{"formula": "Mo2WTiSi4", "sg": "Pmm2", "xc": "r²SCAN+SOC", "density of states within about 0.2 eV of the Fermi energy [states/eV per atom]": 0.437}
{"formula": "ScYPt2", "sg": "P4/mmm", "xc": "OFR2", "cell volume per atom [Å3/atom]": 19.0}
{"formula": "IrRu", "sg": "Pmmn", "xc": "r²SCAN+rVV10", "cell volume per atom [Å3/atom]": 13.7}
{"formula": "Mo5W", "sg": "Cmmm", "xc": "HSE06 hybrid DFT", "calculated band gap [eV]": 0.00}
{"formula": "pyrite-type SiN2", "case": "ε_biax = +1.2% in the (001) plane", "xc": "HSE06 hybrid DFT", "calculated band gap [eV]": 6.60}
{"formula": "Si4Ge3C", "sg": "P-43m", "xc": "HSE12s", "mixing energy relative to SiC and SiGe in the F-43m structure [meV atom⁻¹]": 303.9}
{"formula": "BaLaZn2Si2", "sg": "C2/m", "xc": "r2SCAN meta-GGA", "lattice parameter along the a axis [Å]": 7.393, "b [Å]": 4.274, "cell length c [Å]": 9.347, "density [g/cc]": 5.208, "avg. NN distance rNN [Å]": 2.775, "average distance from Ba to its 12 nearest neighbors [Å]": 3.549}
{"formula": "Sr2LaTaO6", "sg": "C2/m", "xc": "SevenNet-0 (machine-learned potential)", "formation energy per atom [eV/atom]": -3.14}
{"formula": "Na6Al2As3P", "sg": "Cm", "xc": "HSE06 hybrid DFT", "calculated band gap [eV]": 1.78}
{"formula": "KMg3ZnPAs2", "sg": "Pmm2", "xc": "LAK", "me* [m_e]": 0.28}
{"formula": "ordered Ta0.5Nb0.5Pt", "sg": "C2/m", "case": "ε_biax = +1.6% in the (001) plane", "xc": "DFT (PBEsol)", "remark": "without LO-TO splitting", "maximum zone-center phonon frequency (no LO-TO splitting) [1/cm]": 213}
{"formula": "NH4At", "sg": "Imm2", "case": "ε_biax = -2% in the (001) plane", "xc": "PBEsol0", "calculated smallest valence-to-conduction band gap at the same k-point [eV]": 4.472}
{"formula": "LaSc3", "sg": "P-6m2", "xc": "rev-vdW-DF2", "density of states within about 0.2 eV of the Fermi energy [states/eV per atom]": 1.735, "⟨vF⟩ [10⁵ m/s]": 1.996}
{"formula": "InB3N4", "sg": "P-43m", "xc": "DFT-LDA", "remark": "without LO-TO splitting", "maximum zone-center phonon frequency (no LO-TO splitting) [1/cm]": 1018}
{"formula": "LiBa2AgAs2", "sg": "P-6m2", "xc": "DFT-LDA", "formation energy per atom [eV/atom]": -0.91}
{"formula": "LiInS2", "sg": "R3m", "xc": "PBEsol+D3(BJ)+SOC", "calculated smallest valence-to-conduction band gap at the same k-point [eV]": 0.616, "measured": "LiInS2 (Pna21): band gap = 3.56 eV (298 K)"}
{"formula": "ordered Cs1.5K0.5S", "sg": "P-4m2", "xc": "DFT (PBEsol)", "cell volume per atom [Å3/atom]": 40.8}
{"formula": "ScSnSbTe4", "sg": "R3m", "case": "uniaxial strain ∥ [0001]: -1%", "xc": "r2SCAN meta-GGA", "calculated smallest valence-to-conduction band gap at the same k-point [eV]": 0.503}
{"formula": "AgP2", "sg": "P2_1/c", "case": "ε_biax = -1% in the (100) plane", "xc": "HSE06 hybrid DFT", "calculated smallest valence-to-conduction band gap at the same k-point [eV]": 1.310}
{"formula": "SnSe2", "sg": "R-3m", "xc": "DFT-LDA", "wavenumber of the lowest-lying optical phonon at the Brillouin zone centre (negative if imaginary) [1/cm]": 103.0}
{"formula": "In2Al2As3Sb", "sg": "R3m", "xc": "DFT (PBEsol)", "remark": "without LO-TO splitting", "maximum zone-center phonon frequency (no LO-TO splitting) [1/cm]": 347}
{"formula": "Li2BaSrSb2", "sg": "P-3m1", "xc": "HSEsol+SOC", "cell volume per atom [Å3/atom]": 28.9}
{"formula": "Ag2GeSeTe2", "sg": "Cmc2_1", "xc": "DFT (PBEsol)", "wavenumber of the lowest-lying optical phonon at the Brillouin zone centre (negative if imaginary) [1/cm]": 21.19, "mean phonon thermal conductivity κph at a temperature of 300 K [W/m·K]": 0.668, "Tr(κL)/3 at 300 K with zero isotopic mass variance [W/m·K]": 0.671}
{"formula": "CaMnS2O8", "sg": "C2/m", "xc": "CHGNet 0.3.0 (machine-learned potential)", "wavenumber of the lowest-lying optical phonon at the Brillouin zone centre (negative if imaginary) [1/cm]": -38.27}
{"formula": "LaRhPb3", "sg": "I4mm", "xc": "DFT (PBEsol)", "formation energy per atom [eV/atom]": -0.35}
{"formula": "Pd6Ge2S", "sg": "P-62m", "xc": "MS2", "density of states within about 0.2 eV of the Fermi energy [states/eV per atom]": 0.372}
{"formula": "CN", "sg": "Pnnm", "case": "ε_biax = -4.5% in the (010) plane", "xc": "PBEsol+D3", "cell volume per atom [Å3/atom]": 5.7}
{"formula": "RbSe", "sg": "Immm", "case": "on the lattice of KSe", "xc": "r2SCAN meta-GGA", "calculated smallest valence-to-conduction band gap at the same k-point [eV]": 1.725}
{"formula": "YPdP", "sg": "F-43m", "xc": "DFT (PBEsol)", "bulk modulus B0 [GPa]": 114}
{"formula": "Tl4O4Cl2IBr", "sg": "Fmm2", "xc": "r²SCAN+D3(BJ)", "me* [m_e]": 0.21}
{"formula": "Heusler TaRu2Al", "sg": "Fm-3m", "xc": "r2SCAN meta-GGA", "calculated band gap [eV]": 0.00}
{"formula": "SiO2", "sg": "P21/c", "case": "-0.8% biaxial strain in the (001) plane", "xc": "HISS", "calculated smallest valence-to-conduction band gap at the same k-point [eV]": 8.616, "measured": "unstrained SiO2 (P42/mnm): optical gap = 8.75 eV (single crystal, 290 K, optical absorption threshold)"}